{"formula": "W₂NbGe₂Si₄", "sg": "C2/m", "xc": "PET-OMAD-S (machine-learned potential)", "incompressibility [GPa]": 186}
{"formula": "MgInGaSnN4", "sg": "Pm", "xc": "PET-OMat-S (machine-learned potential)", "incompressibility [GPa]": 126}
{"formula": "Y₃InP₄", "sg": "Pm-3m", "xc": "PET-MAD-S 1.6 (machine-learned potential)", "incompressibility [GPa]": 78}
{"formula": "TiMoN2", "sg": "C2/m", "xc": "DFT-PBEsol", "incompressibility [GPa]": 335}
{"formula": "YP", "sg": "Fm-3m", "xc": "SevenNet-l3i5 (machine-learned potential)", "incompressibility [GPa]": 94}
{"formula": "germanium-III", "xc": "DFT-PBE", "incompressibility [GPa]": 52, "observed": "bulk modulus 76 GPa (Ge-III, st12, pressure derivative fixed at 5, compression)"}
{"formula": "Mg₂VO₄", "sg": "Fd-3m", "xc": "MACE-MPA-0 (machine-learned potential)", "incompressibility [GPa]": 156}
{"formula": "ZrSiSe (zirconium silicon selenide)", "sg": "P4/nmm", "xc": "MACE-MPA-0 (machine-learned potential)", "incompressibility [GPa]": 95, "observed": "bulk modulus 80 GPa (tetragonal P4/nmm, 298 K, Birch-Murnaghan fit, B0' = 16, high-pressure synchrotron XRD)"}
{"formula": "InNbS₄", "sg": "R-3m", "xc": "DFT (LDA)", "incompressibility [GPa]": 90}
{"formula": "rock-salt BaS", "sg": "Fm-3m", "xc": "PET-OMat-S (machine-learned potential)", "incompressibility [GPa]": 42, "observed": "bulk modulus 39.42 GPa (powder)"}
{"formula": "cubic Laves phase erbium dialuminide", "xc": "MACE-MPA-0 (machine-learned potential)", "incompressibility [GPa]": 78}
{"formula": "Ru₃Pt", "sg": "Pm-3m", "xc": "PET-OMAD-S (machine-learned potential)", "incompressibility [GPa]": 309}
{"formula": "Li₂MgGeO₄ (lithium magnesium germanate)", "sg": "C2/m", "xc": "SevenNet-l3i5 (machine-learned potential)", "incompressibility [GPa]": 110}
{"formula": "wurtzite indium antimonide", "xc": "DFT-PBEsol", "incompressibility [GPa]": 43, "observed": "InSb (zincblende, F-43m): bulk modulus 47 GPa"}
{"formula": "L12 AuAg3", "sg": "Pm-3m", "xc": "EAM (force field)", "incompressibility [GPa]": 113}
{"formula": "AlP (aluminum phosphide)", "sg": "R-3m", "xc": "PET-OMat-S+D3(BJ) (machine-learned potential)", "incompressibility [GPa]": 78, "observed": "AlP (F-43m): bulk modulus 95 GPa"}
{"formula": "fluorite-type PtGa2", "sg": "Fm-3m", "xc": "PET-MAD-S 1.6 (machine-learned potential)", "incompressibility [GPa]": 109}
{"formula": "In₂PAs", "sg": "P3m1", "xc": "DFT-PBE", "incompressibility [GPa]": 53}
{"formula": "AlBNSb", "sg": "P-6m2", "xc": "DFT (LDA)", "incompressibility [GPa]": 72}
{"formula": "GaAlB₂N₄", "sg": "P3m1", "xc": "SevenNet-0 (machine-learned potential)", "incompressibility [GPa]": 258}
{"formula": "CuCd₂Al", "sg": "Pm", "xc": "MACE-MPA-0 (machine-learned potential)", "incompressibility [GPa]": 58}
{"formula": "wurtzite magnesium sulfide", "sg": "P6₃mc", "xc": "DFT-PBE", "incompressibility [GPa]": 56, "observed": "MgS (Fm-3m): bulk modulus 78.9 GPa"}
{"formula": "TiHfCN", "sg": "P4/mmm", "xc": "DFT-PBEsol", "incompressibility [GPa]": 270}
{"formula": "Cr₂CN", "sg": "P4/mmm", "xc": "DFT-PBE", "incompressibility [GPa]": 251}